Calculated properties

HfSe8Sn3 [P-3m1], under biaxial strain of -3.6% in the (0001) plane / SCAN / calculated minimum direct energy gap 0.449 eV
SiGe [P3m1], -1% biaxial strain in the (10-10) plane / GW (G0W0@LDA) / calculated minimum direct energy gap 1.198 eV
NSc [P63/mmc] / PBE0 / calculated minimum direct energy gap 2.952 eV; vs experimental value: NSc (rock-salt, Fm-3m): smallest direct gap 2.1 eV
cotunnite-type Br2Pb [Pnma] / HSE / calculated minimum direct energy gap 4.194 eV; vs experimental value: band gap 4.23 eV (from exciton spectrum)
AlBiGaO6Sc [R3] / r²SCAN / calculated minimum direct energy gap 3.596 eV
O6Sn2TiZr [Amm2], under biaxial strain of -0.75% in the (001) plane / r²SCAN / calculated minimum direct energy gap 2.211 eV
GeSi3 [Fmm2] / GGA-PBE / calculated minimum direct energy gap 0.490 eV
HgS2Zn [P3m1] / PW91 / calculated minimum direct energy gap 0.459 eV
Al3NAs2 [I-4m2] / HSEsol / calculated minimum direct energy gap 0.968 eV
MgFBr [P63/mmc], +1.2% uniaxial strain along [1-100] / GGA-PBEsol / calculated minimum direct energy gap 3.849 eV
AlGaInN3 [P3m1] / GGA-PBEsol / calculated minimum direct energy gap 0.818 eV
Cd2MgS4Zn [Pm], under biaxial strain of +2.4% in the (001) plane / r2SCAN+D4 / calculated minimum direct energy gap 2.025 eV
SnGe2O6 [C222] / RPBE / calculated minimum direct energy gap 2.346 eV
Cd2MgO4Zn [Pm], under biaxial strain of -0.8% in the (100) plane / HSE06@PBE / calculated minimum direct energy gap 1.982 eV
AlO3Y [R-3c] / r2SCAN+rVV10 / calculated minimum direct energy gap 5.758 eV
Ge5Si3 [P-43m] / PBE0 / calculated minimum direct energy gap 1.689 eV
Al2CaHfO6 [P4/mmm] / HSE06@PBE / calculated minimum direct energy gap 4.803 eV
MgO3Zn2 [Imm2], under 20 GPa pressure / GGA-PBE / calculated minimum direct energy gap 1.714 eV; vs experimental value: MgO3Zn2 (alloy, P63mc): band gap 3.99 eV (film, optical transmission)
WTe2, sheet / PW91 / calculated minimum direct energy gap 1.212 eV
Bi2S3, isolated sheet / HSE / calculated minimum direct energy gap 2.291 eV
Pb2HfTiO6 [Pmm2] / HSE / calculated minimum direct energy gap 3.645 eV
AlGa2InO6 [R3], -4.5% uniaxial deformation along [1-100] / HSE06@PBE / calculated minimum direct energy gap 4.126 eV
SnSSe [P3m1], -1.2% uniaxial strain along [1-100] / PBE+D3(BJ) / calculated minimum direct energy gap 0.921 eV
CaAl2ZrO6 [P4/mmm], on the lattice of PbAl2ZrO6 / DFT-LDA / calculated minimum direct energy gap 2.374 eV